Relaxed structures from a DFT study of interstitial Ti in BN (F-43m)

They can include metastable forms and reference structures, such as a clean host or a free molecule. Learned potentials proposed many of the starting structures, and made any amorphous part.

A periodic cell (B64N64Ti, charge +2), relaxed in r2SCAN with forces of up to 0.31 eV/Å left:
129
Lattice="-7.2194 0 7.2194 0 7.2194 7.2194 -7.2194 7.2194 0" pbc="T T T"
B -1.793 1.794 0.035
B -3.592 3.593 0.039
B -5.433 5.434 0.039
B -7.232 7.234 0.035
B -3.605 1.808 1.815
B -5.413 3.613 1.817
B -1.807 3.607 1.814
B -7.218 5.421 1.815
B -3.612 5.415 1.817
B -9.025 7.22 1.815
B -5.419 7.219 1.815
B -7.219 9.027 1.814
N -2.708 2.709 2.712
N -4.512 4.514 2.71
N -6.317 6.318 2.713
N -8.122 8.123 2.713
B -3.612 0.034 3.599
B -5.417 1.819 3.618
B -1.806 1.807 3.609
B -7.207 3.608 3.617
B -3.611 3.613 3.615
B -0.031 3.614 3.599
B -8.993 5.413 3.599
B -5.413 5.415 3.615
B -1.817 5.419 3.617
B -7.219 7.22 3.61
B -3.607 7.208 3.617
B -5.412 8.994 3.599
N -4.513 2.709 4.513
N -6.317 4.513 4.513
N -2.708 4.515 4.514
N -8.124 6.316 4.508
N -4.511 6.319 4.514
N -9.929 8.121 4.508
N -6.315 8.125 4.508
N -8.12 9.931 4.507
B -7.217 1.81 5.44
B -3.612 1.81 5.412
B -5.415 3.611 5.418
B -1.808 3.613 5.412
B -7.216 5.415 5.412
B -3.61 5.416 5.418
B -9.018 7.228 5.406
B -5.413 7.217 5.412
B -1.809 7.218 5.44
B -7.226 9.019 5.406
B -5.451 0.063 5.479
B -8.964 3.575 5.479
B -10.796 5.454 5.542
B -0.061 5.453 5.479
B -3.573 8.965 5.479
B -5.451 10.796 5.542
N -6.319 2.708 6.321
N -8.116 4.51 6.326
N -4.512 4.514 6.314
N -9.916 6.329 6.334
N -6.324 6.325 6.301
N -2.706 6.32 6.322
N -11.736 8.129 6.326
N -8.122 8.124 6.307
N -4.508 8.117 6.326
N -9.92 9.921 6.301
N -6.328 9.918 6.334
N -8.128 11.738 6.326
B -7.231 3.611 7.214
B -3.598 3.599 7.192
B -9.013 5.41 7.237
B -5.427 5.428 7.192
B -10.836 7.233 7.237
B -7.221 7.222 7.21
B -3.609 7.232 7.214
B -12.635 9.015 7.214
B -9.023 9.025 7.21
B -5.408 9.014 7.237
B -7.231 10.838 7.237
B -9.013 12.636 7.214
N -8.118 2.708 8.136
N -9.924 4.513 8.13
N -6.362 4.521 8.072
N -11.733 6.322 8.13
N -8.128 6.321 8.116
N -4.519 6.364 8.072
N -13.537 8.127 8.136
N -9.925 8.117 8.115
N -6.319 8.13 8.116
N -2.707 8.119 8.136
N -11.725 9.883 8.073
N -8.116 9.926 8.115
N -4.511 9.925 8.13
N -9.882 11.726 8.073
N -6.32 11.735 8.13
N -8.126 13.539 8.136
B -5.448 3.579 8.872
B -3.577 5.449 8.872
B -7.245 5.414 9.008
B -9.031 7.215 9.02
B -5.413 7.247 9.008
B -10.831 9 9.008
B -7.214 9.032 9.02
B -8.998 10.832 9.008
N -11.732 11.733 9.418
N -8.126 4.52 9.928
N -9.927 6.319 9.928
N -6.396 6.398 9.905
N -11.725 8.119 9.928
N -8.122 8.123 9.918
N -4.519 8.128 9.928
N -9.848 9.849 9.904
N -6.317 9.928 9.928
N -13.511 9.953 9.935
N -8.118 11.727 9.928
N -9.953 13.513 9.935
B -7.278 7.279 10.835
B -8.966 8.967 10.835
B -5.788 5.79 11.045
B -10.456 10.457 11.044
Ti -11.732 11.733 11.083
N -8.143 6.335 11.747
N -9.911 8.103 11.746
N -6.333 8.144 11.747
N -8.101 9.912 11.746
N -11.686 9.84 11.783
N -9.838 11.687 11.783
N -13.623 11.778 11.784
N -11.776 13.625 11.784
N -8.122 8.123 13.558
N -9.91 9.912 13.569
N -11.732 11.733 13.568
N -13.553 13.555 13.57

A periodic cell (B64N64Ti), relaxed in r2SCAN with forces of up to 0.41 eV/Å left:
129
Lattice="-7.2194 0 7.2194 0 7.2194 7.2194 -7.2194 7.2194 0" pbc="T T T"
B -3.549 3.614 0.073
B -0.027 1.774 1.778
B -5.409 3.619 1.799
B -1.793 3.599 1.825
B -5.418 7.206 1.797
N -2.712 2.698 2.707
N -4.507 4.517 2.706
N -6.323 6.306 2.699
N -8.14 8.099 2.696
B -5.479 8.94 3.545
B -1.827 1.784 3.602
B -7.225 3.619 3.616
B -3.612 3.607 3.607
B -0.061 3.582 3.555
B -5.418 5.414 3.607
B -1.809 5.419 3.608
B -7.227 7.207 3.606
B -3.619 7.221 3.604
B -8.998 5.438 3.688
N -4.516 2.709 4.507
N -6.316 4.518 4.516
N -2.711 4.514 4.506
N -4.516 6.319 4.507
N -8.088 6.356 4.528
N -9.938 8.116 4.511
N -6.346 8.09 4.493
N -8.151 9.908 4.493
B -5.674 10.596 5.26
B -3.616 1.8 5.409
B -5.418 3.607 5.412
B -1.816 3.605 5.405
B -7.199 5.426 5.436
B -3.615 5.416 5.41
B -0.024 5.41 5.409
B -5.421 7.22 5.406
B -1.812 7.224 5.412
B -8.987 7.27 5.43
B -7.252 9 5.404
B -3.618 9.015 5.407
B -8.951 3.614 5.475
B -10.352 5.347 5.889
N -6.316 2.698 6.311
N -4.517 4.514 6.312
N -6.306 6.332 6.323
N -2.714 6.318 6.309
N -11.731 8.116 6.305
N -4.517 8.131 6.306
N -8.112 8.151 6.322
N -9.932 9.93 6.311
N -6.367 9.89 6.321
N -8.131 11.731 6.308
N -8.046 4.51 6.384
N -9.799 6.482 6.445
B -5.422 1.785 7.198
B -7.2 3.599 7.232
B -3.619 3.605 7.209
B -12.557 5.436 7.245
B -5.417 5.419 7.216
B -1.811 5.412 7.214
B -7.205 7.245 7.222
B -3.613 7.224 7.213
B -9.021 9.049 7.223
B -5.407 9.041 7.213
B -1.809 9.009 7.216
B -7.219 10.844 7.217
B -7.216 14.416 7.205
B -8.937 5.43 7.308
B -10.815 7.269 7.258
N -8.127 2.689 8.115
N -6.331 4.51 8.106
N -8.093 6.349 8.149
N -4.517 6.328 8.111
N -13.546 8.099 8.102
N -2.713 8.111 8.118
N -9.92 8.151 8.132
N -6.314 8.151 8.111
N -11.748 9.908 8.091
N -4.505 9.934 8.12
N -8.121 9.95 8.122
N -9.934 11.731 8.111
N -6.296 11.735 8.106
N -8.128 13.522 8.114
N -9.858 4.51 8.197
N -11.715 6.355 8.154
B -5.469 3.582 8.964
B -10.809 5.425 9.045
B -7.241 5.421 9.003
B -3.616 5.409 9.002
B -9.023 7.245 9.039
B -5.417 7.259 8.994
B -10.839 9 8.993
B -3.616 9.027 9.016
B -7.22 9.052 9.025
B -9.027 10.844 9.025
B -7.222 12.628 9.022
B -9.039 14.416 9.028
N -11.813 11.709 9.798
N -8.137 4.509 9.911
N -9.919 6.332 9.936
N -6.385 6.372 9.857
N -11.75 8.091 9.896
N -4.52 8.149 9.897
N -8.132 8.151 9.928
N -13.581 9.892 9.88
N -9.921 9.891 9.875
N -6.319 9.945 9.923
N -8.135 11.735 9.945
N -9.948 13.511 9.944
B -10.981 10.598 10.576
B -5.591 5.486 10.656
B -3.64 7.23 10.813
B -7.251 7.26 10.829
B -9.031 9.041 10.837
B -5.424 9.038 10.82
N -11.841 9.781 11.619
N -13.666 11.71 11.647
N -11.84 13.662 11.623
N -8.132 6.329 11.725
N -9.936 8.131 11.725
N -6.345 8.15 11.722
N -8.121 9.934 11.738
Ti -11.605 11.782 11.861
N -9.677 11.898 12.011
B -5.431 7.229 12.603
B -7.228 9.028 12.628
N -8.124 8.111 13.529
N -9.922 9.923 13.539
N -13.517 13.511 13.513
N -11.449 11.897 13.784

A periodic cell (B64N64Ti, charge +1, net moment 1 μB), relaxed in r2SCAN with forces of up to 0.35 eV/Å left:
129
Lattice="-7.2194 0 7.2194 0 7.2194 7.2194 -7.2194 7.2194 0" pbc="T T T"
B -3.556 3.616 0.071
B -0.03 1.775 1.775
B -5.41 3.622 1.802
B -1.795 3.599 1.823
B -5.423 7.205 1.796
N -2.711 2.701 2.705
N -4.507 4.518 2.706
N -6.325 6.307 2.698
N -8.14 8.103 2.695
B -5.491 8.922 3.533
B -5.422 1.822 3.603
B -1.826 1.787 3.6
B -7.222 3.622 3.615
B -3.612 3.609 3.608
B -0.064 3.579 3.557
B -5.418 5.414 3.607
B -1.809 5.417 3.612
B -7.229 7.205 3.602
B -3.619 7.214 3.605
B -8.992 5.452 3.666
N -4.515 2.71 4.508
N -6.316 4.519 4.516
N -2.71 4.514 4.507
N -4.515 6.318 4.507
N -8.089 6.354 4.526
N -9.935 8.116 4.513
N -6.348 8.087 4.491
N -8.148 9.908 4.494
B -5.683 10.545 5.243
B -3.615 1.804 5.41
B -5.417 3.609 5.413
B -1.817 3.607 5.407
B -7.197 5.427 5.431
B -3.613 5.415 5.411
B -0.025 5.414 5.419
B -5.419 7.214 5.406
B -1.81 7.22 5.416
B -8.979 7.274 5.425
B -7.257 8.993 5.401
B -3.611 8.995 5.414
B -8.955 3.615 5.468
B -10.371 5.397 5.873
N -6.318 2.701 6.312
N -4.516 4.514 6.313
N -6.306 6.33 6.323
N -2.713 6.318 6.31
N -11.729 8.116 6.308
N -8.109 8.149 6.323
N -4.516 8.127 6.308
N -9.93 9.93 6.312
N -6.363 9.886 6.323
N -8.13 11.731 6.309
N -8.059 4.514 6.377
N -9.792 6.479 6.45
B -5.425 1.787 7.199
B -7.203 3.599 7.231
B -3.617 3.607 7.208
B -5.413 5.418 7.216
B -1.81 5.414 7.215
B -7.201 7.243 7.223
B -3.609 7.221 7.215
B -5.404 9.034 7.217
B -1.81 9.012 7.215
B -9.02 9.051 7.223
B -7.222 10.848 7.219
B -7.221 14.423 7.208
B -8.926 5.425 7.319
B -12.577 5.451 7.253
B -10.819 7.273 7.266
N -8.13 2.693 8.113
N -6.327 4.51 8.111
N -4.516 6.326 8.115
N -13.547 8.103 8.103
N -9.918 8.15 8.134
N -6.312 8.15 8.112
N -2.713 8.116 8.116
N -11.747 9.909 8.095
N -4.506 9.941 8.116
N -8.119 9.95 8.123
N -9.933 11.731 8.113
N -6.299 11.738 8.107
N -8.129 13.526 8.113
N -9.865 4.514 8.184
N -8.09 6.347 8.152
N -11.717 6.356 8.154
B -5.467 3.579 8.962
B -10.813 5.427 9.047
B -7.236 5.418 9.008
B -3.606 5.414 9
B -9.021 7.243 9.043
B -5.412 7.261 8.994
B -10.842 8.991 8.986
B -3.613 9.031 9.017
B -7.217 9.052 9.027
B -9.024 10.848 9.021
B -7.223 12.632 9.021
B -9.037 14.423 9.023
N -11.793 11.706 9.818
N -8.132 4.51 9.914
N -9.918 6.33 9.936
N -6.379 6.373 9.863
N -11.751 8.087 9.894
N -8.129 8.15 9.93
N -4.518 8.15 9.9
N -13.579 9.893 9.881
N -9.919 9.887 9.88
N -6.319 9.946 9.923
N -8.135 11.738 9.942
N -9.945 13.518 9.94
B -10.999 10.542 10.563
B -5.573 5.525 10.675
B -3.633 7.236 10.81
B -7.25 7.261 10.833
B -9.026 9.033 10.841
N -11.841 9.768 11.616
N -11.833 13.649 11.632
N -8.128 6.326 11.727
N -9.935 8.126 11.726
N -6.343 8.15 11.724
N -8.126 9.941 11.737
N -13.648 11.706 11.663
Ti -11.603 11.749 11.87
N -9.707 11.902 11.972
B -5.434 7.236 12.61
B -7.228 9.031 12.631
N -8.126 8.116 13.529
N -9.931 9.932 13.531
N -13.521 13.518 13.517
N -11.482 11.908 13.762

A periodic cell (B64N64Ti, charge +1, net moment 3 μB), relaxed in r2SCAN with forces of up to 0.34 eV/Å left:
129
Lattice="-7.2194 0 7.2194 0 7.2194 7.2194 -7.2194 7.2194 0" pbc="T T T"
B -3.556 3.59 0.081
B -3.611 1.812 1.798
B -0.021 1.778 1.784
B -5.411 3.616 1.804
B -1.794 3.598 1.824
B -3.594 5.421 1.826
B -5.419 7.208 1.8
N -2.709 2.701 2.708
N -4.509 4.516 2.706
N -6.32 6.311 2.703
N -8.132 8.106 2.702
B -1.823 1.789 3.604
B -7.221 3.617 3.614
B -3.612 3.608 3.608
B -0.064 3.583 3.561
B -5.416 5.413 3.609
B -1.811 5.418 3.612
B -7.224 7.209 3.606
B -3.612 7.216 3.611
B -5.472 8.943 3.552
B -8.99 5.44 3.66
N -4.516 2.708 4.507
N -6.317 4.516 4.514
N -2.71 4.513 4.508
N -8.094 6.347 4.526
N -4.514 6.319 4.509
N -9.935 8.117 4.51
N -6.337 8.101 4.5
N -8.147 9.908 4.5
B -5.707 10.581 5.265
B -7.226 1.811 5.414
B -3.615 1.801 5.409
B -5.416 3.608 5.412
B -1.818 3.608 5.41
B -7.199 5.422 5.431
B -3.612 5.416 5.412
B -0.033 5.419 5.428
B -5.415 7.216 5.412
B -1.807 7.22 5.419
B -8.996 7.255 5.422
B -7.262 8.99 5.404
B -3.6 9.002 5.426
B -8.945 3.591 5.468
B -10.411 5.339 5.834
N -6.315 2.702 6.314
N -4.514 4.514 6.313
N -6.308 6.33 6.322
N -2.711 6.318 6.313
N -11.732 8.117 6.307
N -8.118 8.139 6.32
N -4.513 8.127 6.314
N -9.931 9.927 6.311
N -6.359 9.894 6.329
N -8.133 11.731 6.316
N -8.062 4.509 6.371
N -9.815 6.435 6.429
B -5.422 1.788 7.201
B -7.201 3.599 7.231
B -3.614 3.608 7.206
B -5.413 5.419 7.214
B -1.807 5.417 7.216
B -7.208 7.237 7.221
B -3.607 7.221 7.218
B -10.823 7.255 7.249
B -9.024 9.044 7.22
B -5.403 9.03 7.222
B -1.798 9.004 7.227
B -7.229 10.847 7.228
B -7.217 14.424 7.213
B -12.584 5.438 7.254
B -8.944 5.421 7.3
N -8.12 2.695 8.121
N -6.325 4.514 8.112
N -11.716 6.346 8.149
N -8.101 6.34 8.142
N -4.516 6.327 8.114
N -13.541 8.105 8.109
N -9.923 8.139 8.126
N -6.315 8.149 8.107
N -2.709 8.112 8.122
N -11.743 9.909 8.095
N -8.123 9.947 8.121
N -4.506 9.927 8.126
N -9.926 11.733 8.108
N -6.305 11.736 8.113
N -8.123 13.527 8.118
N -9.871 4.509 8.181
B -5.464 3.584 8.961
B -7.242 5.419 9.003
B -3.597 5.419 8.992
B -9.023 7.237 9.037
B -5.417 7.266 8.989
B -10.84 8.99 8.982
B -7.221 9.048 9.024
B -9.018 10.848 9.016
B -7.22 12.632 9.025
B -9.03 14.425 9.027
N -6.395 6.376 9.848
N -11.765 11.698 9.796
N -8.131 4.514 9.916
N -9.92 6.329 9.934
N -11.741 8.101 9.905
N -8.135 8.15 9.928
N -4.518 8.16 9.889
N -13.566 9.902 9.896
N -9.915 9.895 9.884
N -6.322 9.944 9.921
N -8.129 11.737 9.937
N -9.941 13.522 9.941
B -10.974 10.587 10.543
B -5.543 5.625 10.694
B -7.255 7.265 10.828
B -3.637 7.257 10.801
B -9.022 9.03 10.842
B -5.425 9.043 10.819
N -11.882 13.721 11.577
N -8.128 6.327 11.726
N -9.928 8.127 11.73
N -6.353 8.159 11.724
N -11.799 9.802 11.663
N -8.116 9.927 11.738
N -13.667 11.695 11.698
Ti -11.623 11.817 11.844
N -9.698 11.826 11.931
B -5.441 7.256 12.606
N -8.12 8.113 13.533
N -9.914 9.914 13.548
N -13.519 13.52 13.519
N -11.531 11.824 13.766

A periodic cell (B64N64Ti, charge +3, net moment 1 μB), relaxed in r2SCAN with forces of up to 0.63 eV/Å left:
129
Lattice="-7.2194 0 7.2194 0 7.2194 7.2194 -7.2194 7.2194 0" pbc="T T T"
B -1.79 1.791 0.04
B -3.588 3.59 0.046
B -5.436 5.438 0.046
B -7.235 7.236 0.039
B -3.603 1.811 1.813
B -5.412 3.614 1.817
B -1.809 3.604 1.813
B -7.215 5.423 1.813
B -3.612 5.413 1.817
B -9.021 7.224 1.812
B -5.422 7.217 1.813
B -7.223 9.023 1.812
N -2.708 2.709 2.713
N -4.513 4.514 2.709
N -6.316 6.319 2.712
N -8.122 8.123 2.713
B -3.606 0.039 3.587
B -5.414 1.823 3.614
B -1.806 1.808 3.607
B -7.203 3.612 3.613
B -3.612 3.614 3.614
B -0.038 3.608 3.587
B -8.988 5.42 3.587
B -5.413 5.414 3.614
B -1.822 5.415 3.614
B -7.218 7.219 3.607
B -3.61 7.204 3.614
B -5.418 8.988 3.587
N -4.513 2.707 4.513
N -6.319 4.512 4.513
N -2.706 4.515 4.513
N -8.127 6.314 4.505
N -4.511 6.32 4.513
N -9.932 8.119 4.505
N -6.312 8.128 4.505
N -8.117 9.933 4.505
B -7.216 1.81 5.445
B -3.609 1.812 5.41
B -5.413 3.613 5.415
B -1.81 3.611 5.41
B -7.214 5.417 5.41
B -3.612 5.414 5.415
B -9.016 7.23 5.402
B -5.415 7.216 5.41
B -1.808 7.217 5.445
B -7.228 9.017 5.402
B -5.455 0.07 5.489
B -8.957 3.571 5.489
B -0.069 5.457 5.489
B -3.57 8.958 5.489
B -10.791 5.455 5.571
B -5.454 10.793 5.57
N -6.318 2.708 6.319
N -8.117 4.511 6.324
N -4.512 4.514 6.314
N -9.915 6.331 6.336
N -6.323 6.325 6.302
N -2.707 6.319 6.319
N -11.734 8.128 6.325
N -8.122 8.123 6.304
N -4.51 8.119 6.325
N -9.921 9.922 6.302
N -6.33 9.916 6.336
N -8.126 11.735 6.325
B -5.419 1.797 7.214
B -7.228 3.607 7.214
B -3.6 3.601 7.193
B -9.011 5.407 7.24
B -5.425 5.427 7.192
B -1.795 5.421 7.214
B -10.837 7.235 7.24
B -7.221 7.222 7.207
B -3.606 7.23 7.214
B -9.024 9.025 7.207
B -5.406 9.012 7.24
B -7.233 10.839 7.24
N -8.117 2.709 8.135
N -9.924 4.512 8.129
N -6.356 4.519 8.076
N -11.733 6.321 8.129
N -8.128 6.319 8.114
N -4.517 6.357 8.077
N -13.537 8.128 8.135
N -9.926 8.118 8.115
N -6.318 8.129 8.114
N -2.708 8.118 8.135
N -11.727 9.889 8.076
N -8.117 9.928 8.115
N -4.511 9.926 8.128
N -9.888 11.729 8.076
N -6.32 11.735 8.128
N -8.126 13.538 8.135
B -5.449 3.576 8.885
B -3.575 5.451 8.885
B -7.249 5.408 9
B -9.033 7.212 9.015
B -5.407 7.251 9
B -10.838 8.996 9
B -7.211 9.035 9.015
B -8.995 10.839 9
N -11.732 11.733 9.473
N -8.127 4.52 9.924
N -9.926 6.319 9.926
N -6.393 6.395 9.891
N -11.725 8.118 9.924
N -8.122 8.124 9.914
N -4.519 8.129 9.924
N -9.851 9.852 9.891
N -6.318 9.928 9.926
N -13.514 9.951 9.932
N -8.117 11.727 9.924
N -9.949 13.516 9.931
B -7.287 7.289 10.842
B -8.957 8.958 10.843
B -5.84 5.843 11.054
B -10.403 10.403 11.054
Ti -11.732 11.733 11.13
N -8.14 6.334 11.746
N -9.911 8.105 11.747
N -6.332 8.142 11.746
N -8.103 9.913 11.747
N -11.678 9.848 11.765
N -9.847 11.679 11.766
N -13.616 11.787 11.766
N -11.785 13.618 11.766
N -8.123 8.124 13.556
N -9.909 9.91 13.568
N -11.732 11.733 13.571
N -13.554 13.556 13.568

A periodic cell (B64N64Ti, charge +3, net moment 1 μB), relaxed in r2SCAN with forces of up to 0.35 eV/Å left:
129
Lattice="-7.2194 0 7.2194 0 7.2194 7.2194 -7.2194 7.2194 0" pbc="T T T"
B -1.808 1.8 0.042
B -3.61 3.622 0.026
B -7.258 5.636 1.748
B -1.822 0.047 1.815
B -3.598 1.806 1.839
B -5.23 3.589 1.824
B -1.794 3.618 1.826
N -2.705 2.716 2.726
N -4.479 4.525 2.724
N -6.32 6.351 2.712
N -8.124 8.134 2.721
B -3.634 0.027 3.635
B -3.582 3.615 3.643
B -1.801 5.42 3.624
B -9.124 5.52 3.617
B -5.344 5.476 3.634
B -7.211 7.258 3.62
B -9.022 9.037 3.627
B -7.219 10.836 3.622
B -5.412 1.805 3.675
Ti -7.543 3.972 4.069
N -4.512 2.722 4.532
N -2.704 4.521 4.53
N -8.098 6.301 4.507
N -4.48 6.364 4.524
N -9.927 8.124 4.522
N -6.317 8.133 4.523
N -8.124 9.932 4.523
N -6.07 4.691 4.699
B -1.812 3.611 5.419
B -10.835 5.433 5.436
B -3.598 5.431 5.435
B -0.001 5.421 5.42
B -12.629 7.222 5.432
B -9.04 7.233 5.437
B -1.814 7.214 5.435
B -5.4 7.253 5.433
B -10.828 9.025 5.432
B -7.227 9.028 5.415
B -3.633 9.017 5.432
B -5.42 10.838 5.417
B -5.34 3.628 5.492
B -7.145 5.525 5.541
N -6.318 2.717 6.326
N -8.102 4.502 6.315
N -9.922 6.315 6.322
N -2.715 6.329 6.332
N -11.731 8.124 6.326
N -8.127 8.118 6.317
N -4.52 8.137 6.341
N -9.935 9.927 6.319
N -6.321 9.931 6.324
N -8.129 11.74 6.324
N -4.479 4.527 6.368
N -6.295 6.377 6.382
B -7.22 0.029 7.223
B -7.204 3.606 7.249
B -3.622 3.613 7.225
B -9.028 5.427 7.239
B -1.828 5.429 7.209
B -12.593 5.465 7.202
B -10.83 7.228 7.228
B -3.617 7.23 7.242
B -12.629 9.029 7.234
B -9.056 9.002 7.198
B -5.426 9.027 7.233
B -7.265 10.797 7.154
B -5.398 5.426 7.266
B -7.228 7.239 7.25
N -8.12 2.714 8.135
N -9.92 4.518 8.131
N -6.314 4.518 8.137
N -11.731 6.321 8.133
N -8.123 6.319 8.129
N -4.518 6.338 8.149
N -13.534 8.136 8.13
N -9.934 8.119 8.123
N -6.328 8.13 8.137
N -2.72 8.135 8.148
N -11.735 9.93 8.129
N -8.155 9.91 8.096
N -4.496 9.928 8.134
N -9.97 11.744 8.095
N -6.344 11.72 8.149
N -8.144 13.602 8.092
B -9.143 10.809 8.929
B -10.799 5.436 9.032
B -7.22 5.416 9.042
B -3.638 5.424 9.029
B -9.037 7.21 9.029
B -12.62 7.257 9.025
B -14.435 9.04 9.04
B -10.844 9.019 9.024
B -7.264 8.956 9.002
B -12.637 10.831 9.039
B -5.426 7.227 9.052
B -6.95 11.131 9.378
N -8.237 11.824 9.663
N -8.121 4.519 9.941
N -9.924 6.324 9.935
N -6.322 6.323 9.943
N -11.732 8.132 9.933
N -8.136 8.112 9.934
N -13.536 9.934 9.939
N -9.931 9.928 9.925
N -6.346 9.917 9.887
N -11.732 11.738 9.938
N -9.953 13.571 9.929
N -4.533 8.149 9.953
B -10.827 7.231 10.839
B -7.225 7.213 10.845
B -12.635 9.037 10.837
B -9.073 8.962 10.844
B -10.844 10.82 10.823
B -12.64 12.637 10.841
N -8.123 6.324 11.747
N -9.96 8.101 11.746
N -11.731 9.936 11.744
N -13.537 11.739 11.744
N -9.9 11.716 11.722
N -11.729 13.538 11.745
N -6.324 8.124 11.752
N -8.283 9.698 11.905
B -7.231 8.961 12.699
B -9.113 10.752 12.741
N -8.127 8.101 13.582
N -9.974 9.916 13.597
N -11.733 11.739 13.553
N -13.536 13.538 13.556

A periodic cell (B64N64Ti, charge +2), relaxed in r2SCAN with forces of up to 0.68 eV/Å left:
129
Lattice="-7.2194 0 7.2194 0 7.2194 7.2194 -7.2194 7.2194 0" pbc="T T T"
B -1.807 1.814 0.01
B -5.405 5.406 0.001
B -7.208 7.202 0.013
B -1.8 0.008 1.805
B -3.595 1.813 1.798
B -7.211 5.432 1.784
B -3.604 5.409 1.806
N -2.705 2.711 2.709
N -4.53 4.507 2.729
N -6.317 6.367 2.661
N -8.123 8.134 2.7
B -3.574 3.624 3.611
B -9.041 5.43 3.614
B -1.798 5.406 3.609
B -5.373 5.569 3.577
B -10.811 7.201 3.618
B -7.225 7.246 3.6
B -9.014 9.028 3.611
B -5.409 9.02 3.611
B -7.214 10.825 3.611
Ti -6.316 3.378 4.512
N -2.698 4.509 4.519
N -6.307 5.025 4.516
N -8.162 6.366 4.506
N -4.46 6.368 4.518
N -9.915 8.112 4.513
N -6.312 8.124 4.513
N -8.116 9.923 4.513
N -4.42 2.654 4.554
B -10.824 5.405 5.421
B -3.58 5.431 5.413
B -7.246 5.569 5.449
B -12.61 7.181 5.434
B -9.032 7.227 5.416
B -5.396 7.249 5.428
B -1.811 7.202 5.411
B -10.762 8.959 5.45
B -7.214 9.021 5.417
B -9.005 10.823 5.418
B -7.212 12.623 5.414
B -5.035 3.385 5.789
N -8.09 4.506 6.291
N -9.918 6.302 6.317
N -2.696 6.32 6.319
N -11.709 8.088 6.332
N -8.12 8.116 6.318
N -4.5 8.138 6.325
N -9.902 9.911 6.33
N -6.312 9.925 6.315
N -8.115 11.728 6.317
N -6.267 2.652 6.405
N -4.434 4.534 6.389
N -6.305 6.369 6.362
B -10.822 3.612 7.22
B -9.018 5.409 7.221
B -5.41 5.434 7.244
B -10.811 7.187 7.233
B -7.215 7.228 7.232
B -3.604 7.227 7.221
B -9.017 9.001 7.217
B -5.41 9.03 7.218
B -7.215 10.821 7.21
B -9.012 12.638 7.215
B -7.211 3.625 7.252
B -12.594 8.957 7.282
B -10.768 10.823 7.275
N -8.111 2.71 8.117
N -9.919 4.506 8.122
N -6.303 4.512 8.125
N -11.725 6.303 8.124
N -8.115 6.303 8.118
N -4.504 6.322 8.13
N -13.53 8.11 8.129
N -9.92 8.101 8.123
N -6.314 8.112 8.115
N -2.702 8.127 8.121
N -11.711 9.912 8.138
N -8.132 9.91 8.102
N -4.506 9.931 8.124
N -9.921 11.736 8.121
N -6.318 11.729 8.118
N -8.118 13.539 8.116
B -9.017 3.609 9.026
B -7.218 5.406 9.028
B -12.626 7.227 9.014
B -9.03 7.185 9.014
B -5.415 7.204 9.015
B -14.433 9.028 9.031
B -10.828 9.001 9.027
B -7.248 8.96 8.966
B -12.626 10.822 9.037
B -9.073 10.824 8.97
B -5.409 10.842 8.994
B -10.828 12.638 9.031
N -6.351 9.872 9.841
N -8.118 4.507 9.926
N -9.923 6.302 9.926
N -6.311 6.308 9.923
N -11.722 8.117 9.925
N -8.13 8.086 9.91
N -4.493 8.103 9.915
N -13.529 9.924 9.927
N -9.941 9.911 9.909
N -11.726 11.729 9.926
N -8.188 11.752 9.853
N -9.926 13.54 9.925
B -7.591 10.599 10.453
B -10.811 7.226 10.83
B -7.229 7.181 10.814
B -5.372 8.899 10.794
B -9.08 8.957 10.792
B -10.835 10.822 10.827
B -12.629 12.622 10.833
N -8.118 6.31 11.73
N -9.926 8.113 11.729
N -6.309 8.091 11.732
N -11.727 9.925 11.728
N -8.205 9.865 11.691
N -13.531 11.726 11.73
N -9.924 11.727 11.725
N -11.722 13.526 11.733
B -10.828 9.028 12.633
B -12.628 10.826 12.634
B -9.048 10.842 12.635
B -7.249 8.898 12.67
N -8.128 8.103 13.548
N -9.918 9.929 13.532
N -11.725 11.726 13.537
N -13.53 13.527 13.538
